ZnBeF4 [Pnma]
functional: r2SCAN
bulk modulus K: 58 GPa

Y2Ge2O7 [P41212, #92]
functional: r2SCAN
average volume per atom: 13.1 A^3/atom
experiment: volume = 13.02 Å³/atom (diffraction)

Mo3Mn2Cu2O12 [P212121, #19]
functional: r2SCAN+U
largest atomic magnetic moment: 4.15 μB
magnetization: 0.00 T
energetic preference for ferromagnetism over the lowest-lying alternative ordering: -9 meV per magnetic atom

Ir4Ni2Sr2CsGe2Si2As2 [I4/mmm, #139]
functional: r2SCAN
area-averaged γ of the equilibrium crystal shape (ECS): 0.64 J m-2
Wulff area ratio A_{hkl}/A_total for the dominant form: 60 %
Wulff shape flatness: 3.25
elongation of the equilibrium morphology: 1
degree of sphericity of the equilibrium crystal habit: 0.73
ΔEf (5 nm particle): -0.544 eV per atom

AlCoW6Ta2 [P2/m, #10]
functional: r2SCAN
density: 16.41 g/cm³
ΔE vs. competing phases: 174 meV atom⁻¹
crystal binding energy relative to isolated atoms: 7.22 eV per atom
electronic density of states at the Fermi level N(EF): 0.60 per eV per atom

Li11B12C12 [P-31m, #162]
functional: r2SCAN
total magnetic moment per atom: 0.00 μ_B/atom

Na3VS3O12 [R-3, #148]
functional: r2SCAN
bulk modulus K: 40 GPa

Ta3Sc6C6S2Br [P-3m1, #164]
functional: r2SCAN
average volume per atom: 13.8 A^3/atom

FeCoAs [F-43m]
functional: r2SCAN
total magnetic moment per atom: 1.33 μ_B/atom

Zr6Hf6Mg2CaLi18N24 [C2/m, #12]
functional: HSE06
computed energy band gap: 2.04 eV

ZrIn3Sc2CuNa4S12 [C2/m, #12], (001) facet, slab: large
functional: the study of adsorption in HSE06 (starting from r2SCAN+rVV10's structures)
E_ads of H2O (HSE06): -0.53 eV

Au2Ta2TiC2 [R-3m, #166], (0001) facet
functional: r2SCAN
r2SCAN E_ads(H2O, molecular): -0.32 eV

Ir2SnTe2S [Pc, #7]
functional: r2SCAN+rVV10
total magnetic moment per atom: 0.00 μ_B/atom

La6Ge6V5S22 [P-1, #2]
functional: r2SCAN+rVV10
computed energy band gap: 0.00 eV

AlTaSi38C40 [Pmm2, #25]
functional: r2SCAN+rVV10
density: 3.49 g/cm³
ΔE vs. competing phases: 38 meV atom⁻¹
crystal binding energy relative to isolated atoms: 6.59 eV per atom

MoNbAlO6 [Cmmm, #65], (010) facet
functional: r2SCAN+rVV10
surface energy σ: 1.39 J m-2